{"formula": "orthorhombic caesium tetrachlorocuprate", "sg": "Pnma", "xc": "revPBE", "lattice constant a [Å]": 10.442, "lattice constant b [Å]": 8.097, "lattice constant c [Å]": 13.010, "experiment": "a = 9.719, b = 7.658, c = 12.358 Å (diffraction, on the paper's own axes)"}
{"formula": "monoclinic Pb2Nb2O3(SeO3)4", "sg": "C2/c", "xc": "HSEsol", "lattice constant a [Å]": 26.463, "lattice constant b [Å]": 7.001, "lattice constant c [Å]": 7.620, "cell angle β [degrees]": 94.34}
{"formula": "Ag3VO4", "sg": "C2/c", "xc": "PBE0", "lattice constant a [Å]": 10.645, "lattice constant b [Å]": 5.074, "lattice constant c [Å]": 10.183, "cell angle β [degrees]": 116.85, "experiment": "a = 10.188, b = 4.975, c = 10.201 Å (single crystal, 153 K, single-crystal X-ray diffraction, on the paper's own axes)"}
{"formula": "TaMn2", "sg": "P63/mmc", "xc": "rev-vdW-DF2", "lattice constant a [Å]": 4.773, "lattice constant c [Å]": 7.863, "experiment": "a = 4.852, c = 7.911 Å (MgZn2 type (C14))"}
{"formula": "PrFe4P12", "sg": "Im-3", "xc": "BLYP", "lattice constant a [Å]": 7.992, "experiment": "a = 7.815 Å (filled skutterudite)"}
{"formula": "ThSi", "sg": "Pnma", "xc": "LDA", "lattice constant a [Å]": 7.892, "lattice constant b [Å]": 4.042, "lattice constant c [Å]": 5.802, "experiment": "a = 7.88, b = 4.15, c = 5.89 Å (diffraction, on the paper's own axes)"}
{"formula": "Cs2CdSn3Se8", "sg": "P212121", "xc": "r2SCAN+rVV10", "lattice constant a [Å]": 7.962, "lattice constant b [Å]": 12.670, "lattice constant c [Å]": 18.559, "experiment": "a = 7.934, b = 12.734, c = 18.539 Å (293 K, diffraction, on the paper's own axes)"}
{"formula": "eta-AuSn4", "sg": "Ccce", "xc": "r2SCAN0", "lattice constant a [Å]": 6.503, "lattice constant b [Å]": 11.790, "lattice constant c [Å]": 6.510, "experiment": "a = 6.547, b = 11.757, c = 6.496 Å (X-ray diffraction, on the paper's own axes)"}